DFT results

With BSE on r²SCAN, we obtain for Be2Sn2AsP3 (C2) a linear dichroism of the Be K edge of 1.47 Mb and a depth of the Be K edge's first peak under the conduction band by the Bethe-Salpeter equation of -2.0 eV.
Calculations on RaTeO4 (Pbcn) with G0W0 with spin-orbit coupling yield a computed band gap of 4.89 eV.
Measurements on GeSe (Pnma) find a smallest direct gap of 1.21 eV (orthorhombic layered, 300 K, photoreflectance). Calculations on orthorhombic GeSe with HSE06 hybrid DFT yield a computed least direct gap of 1.36 eV.
With r²SCAN+rVV10, we obtain for Hf3GaN (Cmcm) a shear modulus of 108 GPa and a Young's modulus of 268 GPa.
With r2SCAN meta-GGA, we obtain for Nd3AlGe3 (Imm2) a density of 6.64 g/cm³, an energy above competing phases of 31 meV/atom and a states at Fermi level of 0.43 per eV per atom.
With HSE06 hybrid DFT, we obtain for ScAlN2 (Pmc21) (temperature: 300, grain: 1) a lattice thermal conductivity along c at 300 K by the Boltzmann equation in HSE06 of 58.35 W/(m K).
Calculations on Cs3SbS3 (P213) with r²SCAN+rVV10 yield a shear modulus of 6 GPa and a Young's modulus of 16 GPa.
Calculations on Sr3YIr8 (R3m) with r2SCAN meta-GGA (remark: the magnetic order is undecided) yield a net moment of 0.13 μB per atom.
With r2SCAN meta-GGA, we obtain for TmTa3C4 (Cmmm) a width of the hyperbolic range of photon energy of 0.00 eV, a chroma C* of 8, a lightness L* of 62.2, a redness a* of 3, a yellowness b* of -8 and a least plasma energy over polarisations of 5.35 eV.
Calculations on Ca6N3I2Br (P-3m1) with r2SCAN meta-GGA yield a shear modulus of 38 GPa and a Young's modulus of 92 GPa.
Calculations on ScV3O9 (P21/m) with HSE06 hybrid DFT yield a volume of 11.5 Å³ per atom.
In the lab, KO3 (I4/mcm) shows a formation enthalpy of -260 kJ/mol (298 K). With r2SCAN meta-GGA, we obtain for KO3 (I4/mcm) an energy of formation of -0.67 eV per atom.